DFT results

| Compound | Symmetry | System | Method | Remark | Result | observed |
|---|---|---|---|---|---|---|
| monoclinic GaAl$_{3}$In$_{2}$Zn$_{2}$Sr$_{2}$ | C2, monoclinic | - | PBEsol | - | Θ$_{D}$ (elastic) 292.6 K | - |
| Eu2FeH6 | Fm-3m | -1% biaxial strain in the (001) plane | MACE-MPA-0 (machine-learned potential) | without LO-TO splitting | maximum zone-center phonon frequency (no LO-TO splitting) 1625 cm^-1 | - |
| orthorhombic AgNiC$_{4}$N$_{4}$ | Cmcm, orthorhombic | - | r2SCAN+D3(BJ) | doubtful: two programs disagree under rVV10 | maximum spin magnetic moment on a single atom 0.564 μB | - |
| Zn5AuCu2 | I4/mmm | - | r²SCAN | doubtful: two programs disagree under PBEsol | length of lattice vector c 7.536 Å | - |
| tetragonal CuKCl$_{2}$ | I-42d, tetragonal | biaxially strained by +1.5% in the (001) plane, cell otherwise fixed | HSE06 | - | calculated direct gap E$_{g}$,dir 2.944 eV | - |
| monoclinic CdAg$_{2}$SiS$_{3}$Se | Cm, monoclinic | - | HSE06 | - | lattice constant a 8.012 Å; unit cell dimension b 7.902 Å; length of lattice vector c 7.094 Å; crystallographic density D$_{x}$ 4.736 g/cc; average nearest-neighbor distance 2.315 Å; conventional unit cell angle β 123.9 deg | - |
| orthorhombic GaY$_{3}$O$_{6}$ | Cmc2$_{1}$, orthorhombic | at 12 GPa | HSE06 | - | calculated electronic band gap 5.7 eV | GaY3O6 (Cmc21) at ambient pressure: band gap = 5.49 eV (powder, UV-visible absorption) |
| monoclinic Mg₈SeSTe₆ | No. 6 | - | PBEsol | - | mean clamped-ion dielectric constant 5.416; isotropically averaged refractive index n(λ → ∞) 2.327 | - |
| tetragonal Bi$_{2}$Ti$_{2}$ZrSc | I4mm, tetragonal | - | PBEsol+DMFT | - | largest screened d-shell local moment in the paramagnetic phase 0.427 μB; largest instantaneous d-electron local moment 1.717 μB; ratio of the quasiparticle effective mass to the band mass 1.333 | - |
| monoclinic InAl$_{3}$PAsSb$_{2}$ | Cm, monoclinic | - | PBEsol | - | average volume per atom 26 Å3/atom | - |
| rhombohedral Bi$_{2}$SrO$_{4}$ | R-3m, rhombohedral | ε = +4.5% along [11-20], all other strain components zero | PBEsol+D3(BJ) | - | E$_{strain}$ 14.86 meV/atom; σ (uniaxial, tension positive) 5.426 GPa | - |
| cubic RbCsTe | F-43m, cubic | - | LDA | - | mean clamped-ion dielectric constant 3.623; isotropically averaged refractive index n(λ → ∞) 1.903; linear birefringence (e-ray index minus o-ray index) 0.000 | - |
| TiZn2Ga | P4/mmm | - | vdW-DF2 | - | bulk modulus B 78 GPa | - |
| La2YScO6 | R3 | - | r²SCAN | - | crystallographic density D$_{x}$ 5.554 g/cc; average nearest-neighbor distance 2.201 Å; lattice constant a 5.851 Å; length of lattice vector c 15.36 Å; mean Sc–neighbor distance (6 nearest neighbors) 2.156 Å; mean Y–neighbor distance (6 nearest neighbors) 2.288 Å | - |
| rhombohedral Ga$_{2}$B$_{5}$N$_{6}$P | R3m, rhombohedral | - | HSE12s | doubtful | calculated direct gap E$_{g}$,dir 1.495 eV | - |
| tetragonal ZrSiO$_{4}$ (zirconium orthosilicate) | I4$_{1}$/amd, tetragonal | biaxially strained by +4.5% in the (110) plane, cell otherwise fixed | PBEsol | without LO-TO splitting | maximum zone-center phonon frequency (no LO-TO splitting) 871 cm^-1 | unstrained ZrSiO4 (zircon, tetragonal, I41/amd): highest zone-centre phonon = 1008 cm⁻¹ (Raman spectroscopy) |